crystal & symmetry & case & theory & remark & result & lab value \\
\hline
Au2WS4 & P-42m & -1.5% uniaxial strain along [110] & PBE+D3(BJ) & - & lattice parameter along the a axis 5.697 Å; unit-cell edge length c 5.159 Å; crystal density 7.004 g cm⁻³; mean nearest-neighbor separation 2.328 Å; shortest center-to-vertex distance in the W coordination polyhedron 2.271 Å; longest W bond length in the first coordination shell 2.271 Å & - \\
InGaAl2O6 & Cm & -1% biaxial strain in the (001) plane & LDA & - & lattice parameter along the a axis 11.25 Å; length of lattice vector b 2.955 Å; unit-cell edge length c 6.231 Å; crystal density 5.556 g cm⁻³; mean nearest-neighbor separation 1.870 Å; shortest center-to-vertex distance in the O coordination polyhedron 1.738 Å & - \\
Bi$_2$GeS$_2$Te$_2$ & Imm2, #44 & - & PBE & - & lattice parameter along the a axis 5.754 Å; length of lattice vector b 6.190 Å; unit-cell edge length c 12.20 Å; crystal density 6.193 g cm⁻³; mean nearest-neighbor separation 2.674 Å & - \\
NbPtSi & F$\bar{4}$3m, #216 & at 16 GPa & PBE & - & lattice parameter along the a axis 5.850 Å; crystal density 10.49 g cm⁻³; mean nearest-neighbor separation 2.533 Å; mean distance d$_{avg}$ of the 4 nearest atoms from the Nb site 2.533 Å & - \\
B$_2$Mn & P6/mmm, #191 & - & PBE & not the ground state & lattice parameter along the a axis 2.984 Å; unit-cell edge length c 2.933 Å; crystal density 5.619 g cm⁻³; mean nearest-neighbor separation 1.903 Å; shortest center-to-vertex distance in the B coordination polyhedron 1.723 Å; longest B bond length in the first coordination shell 1.723 Å & a = 3.009, c = 3.039 Å, density = 5.3 g/cm³ (hexagonal, 298 K) \\
Hf2ZrNb2N5 & I4mm & - & PBE & - & lattice parameter along the a axis 3.178 Å; unit-cell edge length c 22.61 Å; crystal density 10.24 g cm⁻³; mean nearest-neighbor separation 2.232 Å; shortest center-to-vertex distance in the N coordination polyhedron 2.206 Å; longest N bond length in the first coordination shell 2.341 Å & - \\
zinc-blende HgSe & F-43m & - & PBE & - & lattice parameter along the a axis 6.260 Å; crystal density 7.568 g cm⁻³; mean nearest-neighbor separation 2.711 Å; shortest center-to-vertex distance in the Hg coordination polyhedron 2.711 Å; longest Hg bond length in the first coordination shell 2.711 Å & a = 6.086 Å (zincblende, 300 K), density = 8.239 g/cm³ (sphalerite, 298 K, X-ray density) \\
HfN$_2$Zr & P4/mmm, #123 & -2% biaxial strain in the (001) plane & PBEsol & - & lattice parameter along the a axis 3.135 Å; unit-cell edge length c 4.559 Å; crystal density 11.04 g cm⁻³; mean nearest-neighbor separation 2.217 Å; shortest center-to-vertex distance in the Hf coordination polyhedron 2.217 Å; longest Hf bond length in the first coordination shell 2.279 Å & - \\
Bi4Te2Se & R-3m & - & PBEsol & - & lattice parameter along the a axis 4.380 Å; unit-cell edge length c 40.83 Å; crystal density 8.595 g cm⁻³; mean nearest-neighbor separation 3.059 Å & - \\
rhodochrosite (MnCO3) & R-3c & - & PBE & - & lattice parameter along the a axis 4.800 Å; unit-cell edge length c 15.80 Å; crystal density 3.633 g cm⁻³; mean nearest-neighbor separation 1.478 Å & a = 4.771, c = 15.664 Å (calcite type), density = 3.7 g/cm³ (hexagonal, 298 K) \\
In$_2$SSe & - & sheet, +4% uniaxial strain in its plane, at right angles to a shortest lattice vector & PBEsol & - & lattice parameter along the a axis 3.882 Å; length of lattice vector b 7.054 Å; mean nearest-neighbor separation 2.564 Å; geometric thickness (center to center of the outermost atoms) 5.343 Å; shortest center-to-vertex distance in the Se coordination polyhedron 2.637 Å; longest Se bond length in the first coordination shell 2.665 Å & - \\
RbCu4Te3 & P4/mmm & - & r2SCAN & - & lattice parameter along the a axis 4.193 Å; unit-cell edge length c 10.92 Å; crystal density 6.248 g cm⁻³; mean nearest-neighbor separation 2.740 Å; shortest center-to-vertex distance in the Cu coordination polyhedron 2.583 Å; longest Cu bond length in the first coordination shell 2.965 Å & - \\
NbO$_5$Ta & I4mm, #107 & at 6 GPa & PBEsol & - & lattice parameter along the a axis 5.211 Å; unit-cell edge length c 9.324 Å; crystal density 4.641 g cm⁻³; mean nearest-neighbor separation 1.880 Å; shortest center-to-vertex distance in the O coordination polyhedron 1.854 Å; longest O bond length in the first coordination shell 1.908 Å & - \\
B2 NiAl & Pm-3m & -2% uniaxial strain along [111] & PBEsol & - & lattice parameter along the a axis 2.852 Å; crystal density 6.138 g cm⁻³; mean nearest-neighbor separation 2.430 Å; shortest center-to-vertex distance in the Ni coordination polyhedron 2.430 Å; longest Ni bond length in the first coordination shell 2.483 Å; avg. transverse strain ε$_T$ 0.409 % & unstrained NiAl (B2, Pm-3m): a = 2.881 Å, density = 5.9 g/cm³ \\
As$_3$Gd$_2$Mn$_{12}$P$_4$ & P$\bar{6}$, #174 & - & PBE+U & - & lattice parameter along the a axis 9.679 Å; unit-cell edge length c 3.561 Å & - \\
AsGaInSb & P3m1, #156 & - & PBEsol & - & lattice parameter along the a axis 4.292 Å; unit-cell edge length c 7.145 Å; crystal density 5.554 g cm⁻³; mean nearest-neighbor separation 2.608 Å & - \\
LaCu2Si2 & I4/mmm & - & PBE & - & lattice parameter along the a axis 4.162 Å; unit-cell edge length c 9.946 Å; crystal density 6.210 g cm⁻³; mean nearest-neighbor separation 2.587 Å & a = 4.152, c = 9.932 Å (ThCr2Si2 type, powder, 300 K, X-ray diffraction) \\
NbSi$_8$Ta$_2$Ti & C222, #21 & -1.2% biaxial strain in the (010) plane & PBE & - & lattice parameter along the a axis 4.749 Å; length of lattice vector b 8.456 Å; unit-cell edge length c 17.14 Å; crystal density 7.018 g cm⁻³; mean nearest-neighbor separation 2.522 Å; shortest center-to-vertex distance in the Ti coordination polyhedron 2.549 Å & - \\
MnRbTe$_2$ & I$\bar{4}$m2, #119 & - & PBEsol & - & lattice parameter along the a axis 4.320 Å; unit-cell edge length c 14.18 Å; crystal density 4.966 g cm⁻³; mean nearest-neighbor separation 2.873 Å; shortest center-to-vertex distance in the Te coordination polyhedron 2.593 Å; longest Te bond length in the first coordination shell 2.593 Å & a = 4.539, c = 15.055 Å (single crystal, single-crystal X-ray diffraction) \\
HfO$_8$Ti$_2$Zr & P2, #3 & - & r2SCAN & - & lattice parameter along the a axis 4.778 Å; length of lattice vector b 5.637 Å; unit-cell edge length c 5.037 Å; crystal density 6.040 g cm⁻³; mean nearest-neighbor separation 1.917 Å; interaxial angle β in the conventional cell 90.27 ° & - \\
BiSbTe3 & - & sheet & PBE & - & lattice parameter along the a axis 4.367 Å; length of lattice vector b 7.586 Å; mean nearest-neighbor separation 3.048 Å; geometric thickness (center to center of the outermost atoms) 7.508 Å & - \\
MnZn$_4$ & Im$\bar{3}$m, #229 & - & PBEsol & not the ground state & lattice parameter along the a axis 5.646 Å; crystal density 5.840 g cm⁻³; mean nearest-neighbor separation 2.445 Å; shortest center-to-vertex distance in the Zn coordination polyhedron 2.445 Å; longest Zn bond length in the first coordination shell 2.445 Å & - \\
Ge4TeSe3 & R3m & +2.4% uniaxial strain along [0001] & PBEsol & - & lattice parameter along the a axis 7.938 Å; unit-cell edge length c 10.32 Å; crystal density 5.794 g cm⁻³; mean nearest-neighbor separation 2.667 Å; shortest center-to-vertex distance in the Ge coordination polyhedron 2.645 Å; longest Ge bond length in the first coordination shell 3.105 Å & - \\
Fe$_3$GeMn$_3$Sn & P$\bar{6}$m2, #187 & at 5 GPa & PBEsol & - & lattice parameter along the a axis 5.183 Å; unit-cell edge length c 4.124 Å; crystal density 9.064 g cm⁻³; mean nearest-neighbor separation 2.471 Å; shortest center-to-vertex distance in the Ge coordination polyhedron 2.581 Å; longest Ge bond length in the first coordination shell 2.594 Å & - \\
Sc3TaO7 & C2221 & - & PBE & - & lattice parameter along the a axis 7.304 Å; length of lattice vector b 10.10 Å; unit-cell edge length c 7.143 Å; crystal density 5.390 g cm⁻³; mean nearest-neighbor separation 2.029 Å; shortest center-to-vertex distance in the Ta coordination polyhedron 1.905 Å & - \\
HfGeSi & P2 & at 8 GPa & r2SCAN & - & lattice parameter along the a axis 5.016 Å; length of lattice vector b 8.547 Å; unit-cell edge length c 5.094 Å; crystal density 9.750 g cm⁻³; mean nearest-neighbor separation 2.628 Å & - \\
TaPtSe4 & C2/c & -0.75% uniaxial strain along [010] & PBE+D3(BJ) & - & lattice parameter along the a axis 11.68 Å; length of lattice vector b 6.976 Å; unit-cell edge length c 6.277 Å; crystal density 8.996 g cm⁻³; mean nearest-neighbor separation 2.512 Å; shortest center-to-vertex distance in the Se coordination polyhedron 2.494 Å & - \\
2H-Ag & - & -0.75% biaxial strain in the (11-20) plane & r2SCAN & - & lattice parameter along the a axis 2.899 Å; crystal density 10.39 g cm⁻³; lattice strain perpendicular to the (11$\bar{2}$0) planes 0.755 % & unstrained Ag (P63/mmc): a = 2.93, c = 4.79 Å (diffraction); unstrained Ag (phase not stated): density = 10.5 g/cm³ (293 K, cubic) \\
CuI & P4/nmm, #129 & - & PBE+D3(BJ) & - & lattice parameter along the a axis 4.022 Å; unit-cell edge length c 6.216 Å; crystal density 6.288 g cm⁻³; mean nearest-neighbor separation 2.646 Å & CuI (marshite, F-43m): density = 5.63 g/cm³ \\
cubic Br$_3$CsPb & Pm$\bar{3}$m, #221 & - & PBE & - & lattice parameter along the a axis 6.010 Å; crystal density 4.436 g cm⁻³; mean nearest-neighbor separation 3.254 Å; shortest center-to-vertex distance in the Pb coordination polyhedron 3.005 Å; longest Pb bond length in the first coordination shell 3.005 Å & a = 5.874 Å (cubic perovskite); Br3CsPb (orthorhombic, Pnma): density = 4.87 g/cm³ (300 K) \\
Ba$_3$Sn$_2$ & P4$_3$2$_1$2, #96 & - & LDA & - & lattice parameter along the a axis 6.461 Å; unit-cell edge length c 17.61 Å; crystal density 5.866 g cm⁻³; mean nearest-neighbor separation 3.243 Å & - \\
CuPt-ordered GaInSb$_2$ & - & at 1 GPa & PBEsol & - & lattice parameter along the a axis 4.436 Å; unit-cell edge length c 21.81 Å; crystal density 5.738 g cm⁻³; mean nearest-neighbor separation 2.677 Å; mean distance d$_{avg}$ of the 4 nearest atoms from the Sb site 2.721 Å & - \\